SevenNet-0 (machine-learned potential) gives BaPt2In (R-3m) a cell volume per atom of 26.1 Å³ per atom.
vdW-DF predicts that InSnCrF6 (P3) has a cell volume per atom of 17.9 Å³ per atom.
r2SCAN+D3(BJ)-ATM predicts that Al3Ga3P5As (P1) has a cell volume per atom of 20.6 Å³ per atom.
DFT-LDA predicts that Ba3SbClBr2 (P4/mmm) has a cell volume per atom of 40.2 Å³ per atom.
hybrid DFT (HSE06) gives Li2TlAsSe2S2 (Fmm2) a cell volume per atom of 24.3 Å³ per atom.
MACE-MPA-0 (machine-learned potential) gives Sr2NiCu3Si2 (P3m1) a cell volume per atom of 19.7 Å³ per atom.
DFT (r2SCAN) predicts that Ru4Co5Ir3 (C2) has a cell volume per atom of 12.3 Å³ per atom.
DFT (PBEsol) gives full-Heusler TiCo2Si a cell volume per atom of 11.5 Å³ per atom.
hybrid DFT (HSE06) gives HfZrTaNbSn2 (C2) a cell volume per atom of 20.9 Å³ per atom.
DFT (PBEsol) gives Mn2Te3 (P63/mcm) a cell volume per atom of 21.9 Å³ per atom.
SevenNet-0 (machine-learned potential) gives Y2HfTi3Rh6 (I4mm) a cell volume per atom of 17.3 Å³ per atom.
DFT (PBEsol) predicts that Fe5S4 (I4/m) has a cell volume per atom of 12.1 Å³ per atom.
rVV10 predicts that Mo2Se3S (P-1) has a cell volume per atom of 21.5 Å³ per atom.
DFT (r2SCAN) gives tungsten diboride (C2/m) a cell volume per atom of 9.1 Å³ per atom. Experimentally, WB2 (P6/mmm) has a volume of 8.03 Å³/atom (diffraction).
hybrid DFT (HSE06) predicts that SnGeBi2Se5 (Cm) has a cell volume per atom of 29.4 Å³ per atom.
DFT (PBEsol) gives Ag4Hg2SiGeS6Te2 (Pm) a cell volume per atom of 23.8 Å³ per atom.
hybrid DFT (HSE06) gives MgLaInSiO6 (I-4) a cell volume per atom of 10.5 Å³ per atom.
MACE-MPA-0 (machine-learned potential) predicts that Ti2NbB4 (Immm) has a cell volume per atom of 10.0 Å³ per atom.
DFT (r2SCAN) predicts that VTi3C3N (R3m) has a cell volume per atom of 9.6 Å³ per atom.
PET-OMAD-S (machine-learned potential) predicts that Ti3WRu2 (P4/mmm) has a cell volume per atom of 14.6 Å³ per atom.
r2SCAN+D3(BJ) predicts that vanadium(II) oxide (P4/nmm) has a cell volume per atom of 8.7 Å³ per atom. Experimentally, VO (Fm-3m) has a volume of 8.57 Å³/atom (diffraction).
DFT (PBEsol) predicts that Cu2Pd5 (C2/m) has a cell volume per atom of 13.7 Å³ per atom.
DFT (r2SCAN) predicts that LaCmCl6 (P-6) has a cell volume per atom of 25.9 Å³ per atom.
HSE12 gives Ti2Pd3Au4 (C2/m) a cell volume per atom of 15.9 Å³ per atom.
MACE-MPA-0 (machine-learned potential) predicts that Nb5S2 (I4/mmm) has a cell volume per atom of 18.2 Å³ per atom.
EAM (force field) gives Fe6Co (I4/mmm) a cell volume per atom of 11.6 Å³ per atom.
hybrid DFT (HSE06) predicts that Y6Ga2SeS11 (Cm) has a cell volume per atom of 23.0 Å³ per atom.
DFT (r2SCAN) predicts that Ba4Sr4CuAg3Sb4 (P-43m) has a cell volume per atom of 33.6 Å³ per atom.
r2SCAN+rVV10 predicts that 1T-Ta2CS2 (P-3m1) has a cell volume per atom of 16.0 Å³ per atom.
SG4 predicts that SrMg2PtGe (I4mm) has a cell volume per atom of 22.2 Å³ per atom.
hybrid DFT (HSE06) gives Al5P2Sb3 (Imm2) a cell volume per atom of 25.4 Å³ per atom.
PET-OMat-S (machine-learned potential) predicts that Ca4Mg (P-421c) has a cell volume per atom of 39.3 Å³ per atom.